Calculated properties

Compound & Symmetry & System & Functional & Remark & Maximum zone-center phonon frequency (no LO-TO splitting) [cm⁻¹] & experimental value \\
\hline
zinc-blende ZnS & F-43m, #216 & +1.5% [110]/[001] shear strain & MACE-MPA-0 (machine-learned potential) & without LO-TO splitting & 253 & unstrained ZnS (F-43m): highest zone-centre phonon 277.5 cm⁻¹ (16 K, Raman scattering) \\
cotunnite-type SrH2 & - & biaxial ε∥ = -2.4%, (001) plane & PBE & without LO-TO splitting & 1060 & - \\
BiLiO3 & R-3c, #167 & cell parameters taken from LiNbO3 & PBE & without LO-TO splitting & 731 & - \\
BiGaPt2 & Pmmn, #59 & - & PBEsol & without LO-TO splitting & 208 & - \\
MoWS4 & - & sheet & PET-OMAD-S (machine-learned potential) & without LO-TO splitting & 450 & - \\
SnGe & Pmma & +0.75% shear strain between [100] and [010] & PBE+D3(BJ) & without LO-TO splitting & 225 & - \\
WAs2 & I4/mmm, #139 & - & MS2 & without LO-TO splitting & 202 & - \\
TiHfSi4 & Amm2, #38 & - & PET-OMat-S (machine-learned potential) & without LO-TO splitting & 433 & - \\
Ba2AgAuBi2 & P-6m2 & -3% uniaxial strain along [0001], other dimensions held & PET-OMat-S (machine-learned potential) & without LO-TO splitting & 119 & - \\
Ge3Si & P3m1, #156 & uniaxially strained by -1.5% along [0001], zero transverse strain & PBE & without LO-TO splitting & 392 & - \\
Ni7Co2Fe3 & Pmm2, #25 & - & EAM (force field) & without LO-TO splitting & 311 & - \\
WHf & Pm-3m, #221 & biaxial ε∥ = +0.8%, (110) plane & PET-OMAD-S (machine-learned potential) & without LO-TO splitting & 167 & - \\
SiS2 & P21/c, #14 & - & PET-OMAD-S+D3(BJ) (machine-learned potential) & without LO-TO splitting & 595 & SiS2 (bulk chain structure of edge-sharing tetrahedra, Ibam): highest zone-centre phonon 630 cm⁻¹ (Raman) \\
Na3PSe4 & I-43m, #217 & cell parameters taken from Na3SbSe4 & LDA & without LO-TO splitting & 398 & - \\
Hg3MgO4 & P3m1, #156 & - & MACE-MPA-0 (machine-learned potential) & without LO-TO splitting & 550 & - \\
RuNbTiHfN4 & P2/m, #10 & - & PET-OMat-S (machine-learned potential) & without LO-TO splitting & 602 & - \\
ZnMgF4 & Cmmm, #65 & uniaxial [010] strain of +0.8% & PET-MAD-S 1.6 (machine-learned potential) & without LO-TO splitting & 518 & - \\
CaHBr & P4/nmm & +1% biaxial strain in the (001) plane & revPBE+D3(BJ) & doubtful: it relaxed to a cell whose proportions differ from the given one's by over 8%; without LO-TO splitting & 1004 & - \\
Ge2N2O & Cmc21, #36 & - & PBE & without LO-TO splitting & 856 & - \\
Mg2CaN2 & P-3m1, #164 & - & PET-OMat-S (machine-learned potential) & without LO-TO splitting & 474 & - \\
Hf6C5 & C2/m & - & PET-OMat-S (machine-learned potential) & without LO-TO splitting & 672 & - \\
K2CuBiBr6 & Fm-3m & at 4 GPa & PBE & without LO-TO splitting & 213 & - \\
AlH3 & Pnnm, #58 & uniaxial [100] strain of +2% & PBEsol & without LO-TO splitting & 1965 & - \\
In2PAs & P-4m2, #115 & - & GFN1-xTB (tight binding) & without LO-TO splitting & 327 & - \\
YNa2Te2F & Cmmm, #65 & - & PBEsol & without LO-TO splitting & 332 & - \\
willemite-II Si3N4 & - & biaxial ε∥ = -1.5%, (111) plane & PBE & without LO-TO splitting & 939 & unstrained Si3N4 (P63/m): highest zone-centre phonon 1047 cm⁻¹ (Raman) \\
In8AuPd & C222, #21 & - & PET-OMat-S (machine-learned potential) & without LO-TO splitting & 143 & - \\
WAsBr & - & sheet & PET-OMAD-S (machine-learned potential) & without LO-TO splitting & 259 & - \\
4H-Au & P63/mmc & - & EAM (force field) & without LO-TO splitting & 119 & - \\
Hf2WSiO8 & Imm2, #44 & - & PET-OMat-S (machine-learned potential) & without LO-TO splitting & 806 & - \\
InBN2 & P-4m2, #115 & uniaxial [110] strain of +1.5% & PBE+D3(BJ) & without LO-TO splitting & 877 & - \\
α-Co & P63/mmc, #194 & 10 GPa & PBEsol & without LO-TO splitting & 300 & - \\